Formula  Space group  System  Functional  Remark  Result  measured
tetragonal Ga₂AlBAs₄  I4̄2m  -  r2SCAN meta-GGA  -  formation energy -0.33 eV/atom  -
rhombohedral NiPtH₆  R3̄  -  BLYP  -  volume 8.7 Å³/atom  -
trigonal TiSi₂C₃  P3m1  -  DFT-LDA  doubtful  hole mass (harmonic mean over directions) 0.727 m_e  -
trigonal Fe₃Ti₂Si  P3̄m1  -  DFT (PBEsol)  -  volume 11.5 Å³/atom  -
monoclinic Ba₂CaSnTe₄  P2/m  -  DFT (PBEsol)  -  formation energy -1.34 eV/atom  -
AgAuIn2  P-3m1  on the lattice of PdAuIn2  DFT (PBEsol)  -  resistivity times mean free path, ρλ (in the basal plane) 8.439 10⁻¹⁶ Ω m²  -
rhombohedral ordered In₀.₅GaAl₀.₅O₃  R3̄  ε_biax = -0.75% in the (0001) plane  HSE06+BSE  -  refractive index at 589 nm with excitons 1.972  -
trigonal ZrSc₂Al₉  P3̄m1  -  DFT (PBEsol)  -  volume 16.9 Å³/atom  -
B19 TiPt  -  -  PET-OMat-S (machine-learned potential)  -  volume 15.7 Å³/atom  TiPt (Pm-3m): volume 16.26 Å³/atom (diffraction)
Ba2PI  R-3m  -  DFT (PBEsol)  doubtful  mean electronic relative permittivity 6.144; long-wavelength refractive index (mean over directions) 2.479  -
orthorhombic KNa₂P  Pmmn  -  PET-OMAD-S (machine-learned potential)  without LO-TO splitting  highest zone-center phonon frequency 230 cm-1  -
tetragonal ZrPt₂Zn  P4/mmm  -  HSE06 hybrid DFT  without LO-TO splitting  highest zone-center phonon frequency 213 cm-1  -
monoclinic ordered Ba₂Zn₀.₂₅Cd₀.₇₅  C2/m  -  DFT (PBEsol)  -  longitudinal speed of sound in a polycrystal 2.467 km/s; transverse speed of sound in a polycrystal 1.454 km/s; elastic Debye temperature 137.3 K  -
tetragonal Zr₂TiRh  P4/mmm  -  MACE-MPA-0 (machine-learned potential)  -  lowest optical phonon at the zone centre (negative if imaginary) 102.7 cm⁻¹  -
tetragonal Sc₃Rh₂Pt  P4/mmm  -  HSE06 hybrid DFT  doubtful: it includes the strain energy of another functional's geometry  formation energy -1.29 eV/atom  -
tetragonal ordered Sr₁.₅Ca₀.₅Li  P4/mmm  -  r2SCAN meta-GGA  -  resistivity from phonons at 300 K (in the basal plane) 14.63 μΩ cm; resistivity from phonons at 300 K (along c) 17.08 μΩ cm; electron-phonon coupling constant λ 0.185; electrons' mean free path at 300 K 14.58 nm  -
CsCdBiBr6  P312  -  DFT-LDA  -  calculated smallest direct gap 3.392 eV  -
rhombohedral PbMnF₆  R3̄m  -  N12  -  net magnetic moment 0.38 μB/atom  -
monoclinic Sc₃Se₂P₂  C2/m  -  r2SCAN meta-GGA  without LO-TO splitting  highest zone-center phonon frequency 320 cm-1  -
tetragonal MgSc₂Pd₃  P4/mmm  -  AM05  -  calculated band gap 0.00 eV  -
tetragonal La₄IrZn₃  P4/mmm  -  PET-OMat-S (machine-learned potential)  without LO-TO splitting  highest zone-center phonon frequency 145 cm-1  -
SOCl2  P21/m  -  HSE06+D3(BJ)  -  volume 24.8 Å³/atom  -
rhombohedral VFe₄AlSi₂  R3̄m  ε_biax = -1.5% in the (101̄0) plane  HISS  -  calculated smallest direct gap 2.240 eV; energy relative to the unstrained cell 9.724 meV/atom; mean in-plane stress, positive in tension -10.37 GPa  -
rhombohedral WS₂  -  uniaxially strained by +1.2% along [112̄0]  HSE06+D3(BJ)  -  calculated smallest direct gap 2.290 eV  unstrained WS2 (3R, R3m): smallest direct gap 2.06 eV (77 K, A exciton transition energy, exciton binding not added)
rhombohedral ordered Mg₀.₄Zn₀.₆Te  R3m  -  DFT (PBEsol)  without LO-TO splitting  highest zone-center phonon frequency 288 cm-1  -
tetragonal In₂SbS  P4/mmm  -  HSE06 hybrid DFT  doubtful: the k-mesh, or the interpolation on it, may be too coarse; without LO-TO splitting  highest zone-center phonon frequency 170 cm-1  -
cubic CaTiF₆  Fm3̄m  uniaxially strained by +1% along [110]  DFT (PBEsol)  without LO-TO splitting  highest zone-center phonon frequency 640 cm-1  -
HfVTi2S8  P3m1  -  r²SCAN+rVV10  -  density 4.098 g/cm³; mean distance to the nearest neighbour 2.439 Å; lattice constant a 3.442 Å; mean distance from the V site to its 6 nearest neighbours 2.402 Å  -
tetragonal Cs₃Ag₂Cl  P4/mmm  -  HSE06 hybrid DFT  -  calculated smallest direct gap 1.204 eV  -
tetragonal AlBAs₂  P4̄m2  ε_biax = -0.5% in the (001) plane  HSE06 hybrid DFT  -  calculated band gap 1.32 eV  -
zincblende SrO  -  -  r²SCAN+D4  -  volume 21.6 Å³/atom  SrO (Fm-3m): volume 14.99 Å³/atom (diffraction)
RbIrS2  R-3m  -  DFT (PBEsol)  -  static dielectric constant 11.3  -